Computed values

1. anti-CdCl2-type diyttrium carbide: r2SCAN+rVV10 mean atomic volume 22.9 Å^3/atom; vs expt.: volume = 22.71 Å³/atom (diffraction)
2. YGaS2 (R3m, no. 160): an independent-particle absorption spectrum (r2SCAN, shifted to HSE06's gap) high-frequency dielectric constant ε_∞ in the independent-particle approximation 7.19, Δn(ω→0) in the IPA 0.116, zero-frequency IPA refractive index n(0) 2.68, polarization anisotropy of the absorption onset 0.08 eV, calculated absorption onset offset E_onset − E_g 1.10 eV
3. RaNbO3 (Pm-3m): DFT (r2SCAN) magnetic moment per atom 0.00 μ_B/atom
4. lead hexachloroplatinate (PbPtCl6) (R-3m, no. 166): r2SCAN's bands with HSE06's correction to the gap (with spin-orbit coupling) calculated band gap (+) or band overlap (−) with spin–orbit coupling 2.47 eV
5. potassium tetrafluoroargentate(III) (KAgF4) (C2/m, no. 12): DFT (r2SCAN) density 3.65 g/cm^3, formation energy ΔE_cp relative to the most competing phases 18 meV atom⁻¹, E_coh 3.11 eV atom⁻¹; vs expt.: KAgF4 (KBrF4 type, I4/mcm): density = 3.81 g/cm³ (powder, X-ray density)
6. Li5Ca4MgAs5 (R3m, no. 160): r2SCAN+rVV10 formation energy per atom -1.15 eV atom⁻¹
7. bismuth oxyselenide (Bi2O2Se) (I4/mmm, no. 139): DFT (r2SCAN) ε_inf 10.96, frequency of the lowest-lying optic mode at the zone centre 17 cm^-1, top of the phonon spectrum at Γ with the LO–TO correction applied 513 cm^-1, average frequency of the IR-active modes 18 cm^-1; vs expt.: electronic permittivity = 13.3 (single crystal, in the basal plane, infrared reflectivity fit)
8. CaTl2Bi (Fm-3m): DFT-PBEsol density 9.36 g/cm^3, DOS(E_F) 0.76 per eV per atom